Calculations on BaSiN2 [I-42d] (+2.4% biaxial strain in the (110) plane, other dimensions held) with PET-OMat-S (machine-learned potential) yield a lowest optical phonon at the zone centre (negative if imaginary) of 87.90 cm⁻¹.
Calculations on rhombohedral KNbO3 [R3m] with optB86b-vdW yield a volume of 13 Å³ per atom. Measurements on KNbO3 (P4mm) find a volume of 12.98 Å³/atom (diffraction).
With r2SCAN meta-GGA, we obtain for tetragonal LaO4Sb [No. 88] (remark: doubtful) a hole mass (harmonic mean over directions) of 4.055 m_e.
Calculations on orthorhombic BiCaCdK2Sb [No. 24] with r2SCAN meta-GGA yield an electron effective mass of 0.11 electron masses.
Calculations on rhombohedral Cu3K3Sb2 [No. 166] with DFT (PBEsol) yield a calculated band gap of 1.2 eV.
Calculations on orthorhombic Au3Se2TaTe2 [No. 35] with PET-MAD-S 1.6 (machine-learned potential) (remark: without LO-TO splitting) yield a highest zone-center phonon of 265 cm⁻¹.
Calculations on K2TeBr4I2 [I4/m] with HSE06 hybrid DFT yield a calculated band gap of 2.5 eV.
With vdW-DF2, we obtain for Ti5VCN5 [P3m1] a volume of 10 Å³ per atom.